Simulation summary

Formula  Symmetry  expt.  Theory  Remark  Volume [Å³/atom]
monoclinic Pb4CdS2Te3  Cm  -  r2SCAN  -  30.8
CdHgZnSe3  Cm  -  r2SCAN  -  26.8
Ca2AgN  Cmcm  -  PBEsol  -  19.7
rhombohedral ordered In0.25Al0.75P0.25As0.75  R3m  -  HSE06  -  23.6
cubic MnFe2Ga  Fm-3m  -  MACE-MPA-0 (machine-learned potential)  not the ground state  11.9
monoclinic PdF5  C2/c  -  rev-vdW-DF2  -  12.4
rhombohedral La6IrCo  R-3  -  PBEsol  -  32.3
monoclinic Ag2Au2Sn  Cm  -  HSE06  -  18.7
monoclinic Hf2PtSe4Te2  Cm  -  vdW-DF3-opt2  -  25.3
monoclinic CdBiS2Cl  C2/m  CdBiS2Cl (Pnma): volume 23.76 Å³/atom (293 K, diffraction)  HSE06  -  24.6
alabandite (MnS)  -  volume 17.82 Å³/atom (diffraction)  PET-OMat-S (machine-learned potential)  -  15.4
tetragonal IrCuAl  I4mm  -  PBEsol  -  12.9
orthorhombic BaZn2  Imma  -  PBEsol  -  24.4
Zr3SnO8  P-43m  -  TM  -  11.3
orthorhombic Mg2BiPO6  Cmcm  Mg2BiPO6 (Pnma): volume 12.25 Å³/atom (diffraction)  HSE06  -  12.3
orthorhombic Tl2Pd3Se4  Fmmm  -  r2SCAN  -  24.7